Calculated properties

## WMoRuCo5 (C2)
HSE06 results
density of states within about 0.4 eV of the Fermi level: 0.460 states/eV per atom

## Zr4CuIn3 (P4/mmm)
PBEsol results
elastic constant C33: 157.8 GPa
elastic constant C44: 74.10 GPa
Poisson's ratio (Hill average): 0.291
longitudinal speed of sound in a polycrystal: 4.737 km/s
transverse speed of sound in a polycrystal: 2.570 km/s
elastic Debye temperature: 314.2 K

## MoGeO4 (I41md)
CHGNet 0.3.0 (machine-learned potential) results
volume: 11.0 Å³/atom

## α-BaCu2Se2, +1.5% biaxial strain in the (001) plane
HSE06 results
theoretical smallest direct gap: 1.740 eV
median energy of the optical transitions: 5.435 eV
measured: unstrained BaCu2Se2 (Pnma): band gap 1.63 eV (diffuse reflectance)

## Fe2AuCo2NiGa2 (P-4m2)
PBEsol results
density of states within about 0.2 eV of the Fermi level: 0.768 states/eV per atom
spin polarisation near the Fermi level: -45.57 %
shear modulus (Hill average): 62.28 GPa
Young's modulus (Hill average): 167.8 GPa
elastic constant C11: 233.5 GPa
elastic constant C12: 142.7 GPa

## iron trigallide (P42/mnm)
HSE06 results
lattice constant a: 6.190 Å
lattice constant c: 6.460 Å
density: 7.112 g/cm³
mean distance to the nearest neighbour: 2.354 Å
shortest distance from Fe to its first shell of neighbours: 2.337 Å
longest distance from Fe to its first shell of neighbours: 2.739 Å
measured: a = 6.26, c = 6.58 Å (diffraction)

## ordered NbS1.5Te0.25Se0.25 (Pm)
LDA results
remark: doubtful: it includes the strain energy of another functional's geometry
formation energy: -1.14 eV/atom

## Co6HfZr2Si6 (C2/m)
r²SCAN results
density of states within about 0.4 eV of the Fermi level: 0.496 states/eV per atom